Simulation summary

At the HSE06 level, a nanosheet of CdNi₂Br₆ (in-plane uniaxial ε = +2%, ⊥ shortest lattice translation) shows an ionization energy of 7.40 eV. At the PBE+U level, CuZnV2O7 [C2] shows a largest spin moment on one atom of 0.590 μB. According to PBEsol, cubic perovskite CsMgF₃ (under biaxial strain of +2.4% in the (001) plane) has an energy relative to the unstrained cell of 4.754 meV/atom and a mean in-plane stress, positive in tension of 2.426 GPa. According to LDA, Ge2BiSbTe5 [R3m] has a volume of 29.8 Å³ per atom. At the MACE-MPA-0 (machine-learned potential) level, VFeSb [F-43m] shows a formation energy of -0.12 eV per atom. At the AM05 level, cubic CSiO₄ [No. 216] shows an elastic constant C11 of 220.0 GPa and an elastic constant C12 of 147.3 GPa. According to PBE, antifluorite Mg₂Sn (at 3 gigapascals) (remark: without LO-TO splitting) has a highest zone-center phonon of 229 cm⁻¹. Measurements on Mg2Sn (antifluorite, Fm-3m) at ambient pressure find a highest zone-centre phonon of 221 cm⁻¹ (ceramic, 300 K, Raman spectroscopy). According to PBE, rhombohedral In₄PAs₂Sb [No. 160] (-2.25% (0001) biaxial strain, out-of-plane dimension fixed) has an energy relative to the unstrained cell of 11.57 meV/atom and a mean in-plane stress, positive in tension of -2.838 GPa. According to LAK, orthorhombic FePtNi [No. 44] has a magnetic moment of 1.41 μB per atom. According to r²SCAN, hexagonal In₂GaAlO₆ [No. 187] has a calculated band gap of 2.18 eV. According to r²SCAN, tetragonal ordered Hf₀.₈Zr₀.₂N [No. 87] (under biaxial strain of -1.6% in the (001) plane) has a volume of 11.3 Å³ per atom. At the optB88-vdW level, trigonal Cd₂AsBr [No. 156] shows a volume of 32.6 Å³ per atom. According to PBEsol, orthorhombic LaY₃N₄ [No. 65] (+2% (001) biaxial strain, out-of-plane dimension fixed) has an energy relative to the unstrained cell of 14.16 meV/atom and a mean in-plane stress, positive in tension of 7.193 GPa. At the PBE level, monoclinic BaZr₂O₅ [No. 12] shows a volume of 15.8 Å³ per atom. According to rigid-ion Morse (force field), monoclinic ordered Sn₀.₂₅Si₀.₇₅O₂ [No. 12] (under biaxial strain of +0.5% in the (100) plane) has an energy relative to the unstrained cell of 0.713 meV/atom and a mean in-plane stress, positive in tension of 2.496 GPa. At the vdW-DF-cx level, Li2HfWO6 [R3] (remark: doubtful) shows an electron effective mass of 1.29 electron masses.